We ran DFT-PBE on K2SnF6 (P42/mnm) and found that its calculated density is 2.86 g cm⁻³ and its cohesive energy of the solid is 4.06 eV/atom.
We ran DFT (r2SCAN) on FeCrO3 (Pnma) and found that its total magnetic moment per atom is 0.00 μ_B/atom.
When Cs2P4O11 (C2) is calculated with DFT (r2SCAN), the ε_∞ (r2SCAN) is 2.24.
We ran r2SCAN+rVV10 on Pd2HgSb2 (Pmmn) (no spin) and found that its calculated band-gap energy is 0.00 eV.
We ran r2SCAN+rVV10 on BaSiS3 (P212121) and found that its formation energy per atom is -1.56 eV/atom.
When BaAgSb (P63/mmc) is calculated with DFT (r2SCAN), the calculated density is 6.38 g cm⁻³, the energy relative to competing phases is -118 meV atom⁻¹ and the cohesive energy of the solid is 3.42 eV/atom.
We ran r2SCAN+U on MnPd2F6 (P21/c) and found that its total magnetic moment per atom is 0.00 μ_B/atom.
When PtSiS (Pca21) is calculated with the RPA on the volume (on PBEsol's orbitals), the V_0 (RPA) is 16.23 Å³ per atom.
We ran DFT (r2SCAN) on KTcO3 (Pm-3m) and found that its total magnetic moment per atom is 0.00 μ_B/atom.
When Rb3AgC4 (R-3m) is calculated with DFT (r2SCAN), the calculated band-gap energy is 3.05 eV.
We ran an independent-particle absorption spectrum (r2SCAN, shifted to HSE06's gap) on Th3P4-type Th3As4 (gap: HSE06, wavelength: 589, thickness: 500) and found that its calculated optical absorption edge minus bandgap is 0.24 eV, its polarization anisotropy of the absorption onset is 0.00 eV, its absorption coefficient at 589 nm is 33.01 per μm, its theoretical maximum solar cell efficiency for a film 500 nm thick is 16.7 %, its refractive index n (λ = 589 nm) is 4.00 and its Δn at 589 nm is 0.000.
We ran r2SCANh on LaWN3 (Pna21) and found that its total magnetic moment per atom is 0.00 μ_B/atom.
When SnP2Se2S4 (P1) is calculated with DD-RSH-CAM with spin-orbit coupling, the calculated E_g^dir − E_g (DD-RSH-CAM) is 0.27 eV.
We ran r2SCAN+U on Mn3Al8O18 (R-3) and found that its calculated density is 4.41 g cm⁻³ and its energy relative to competing phases is 42 meV atom⁻¹.
In experiments on Cs3As7 (Pbca), the volume is 36.98 Å³/atom (diffraction). We ran r2SCAN+rVV10 on Cs3As7 (P21) and found that its atomic volume is 37.0 Å³ per atom.
We ran G0W0 from r2SCAN (with r2SCAN's spin-orbit coupling added) on NaSbSe2 (C2/c) and found that its minimum vertical band gap from one-shot GW with spin-orbit coupling is 1.15 eV and its calculated offset of the smallest direct gap above the band gap in G0W0 with SOC is 0.03 eV.
We ran DFT (r2SCAN) on RbCd4As3 (R-3m) and found that its shear modulus of elasticity is 21 GPa and its E is 53 GPa.
We ran DFT (r2SCAN) on CaBiF7 (Cmcm) and found that its average voltage vs. Li down to 1.5 V is 3.96 V, its specific capacity for lithium down to 1.5 V is 351 mAh/g and its volumetric change when discharged against lithium to a 1.5 V cut-off is -5 %.
When CrIBr2 (P-1) is calculated with r2SCAN+rVV10, the calculated density is 4.80 g cm⁻³, the energy relative to competing phases is 6 meV atom⁻¹ and the cohesive energy of the solid is 2.97 eV/atom.
We ran hybrid DFT (HSE06) on PbCdIn2Te4 (C2) and found that its calculated band-gap energy is 1.10 eV.
We ran r2SCAN+U+rVV10 on KCr2F6 (I-4m2) and found that its calculated density is 3.37 g cm⁻³ and its energy relative to competing phases is 25 meV atom⁻¹.
We ran hybrid DFT (HSE06) on Mg2AsN3 (Cc) and found that its formation energy per atom is -0.51 eV/atom.
We ran r2SCAN+rVV10 on InTeF7 (P-1) and found that its total magnetic moment per atom is 0.00 μ_B/atom.
When AuTa2S6 (C2/m) is calculated with rev-vdW-DF2, the calculated density is 7.01 g cm⁻³, the energy relative to competing phases is 26 meV atom⁻¹ and the density of states at the Fermi level is 0.26 per eV per atom.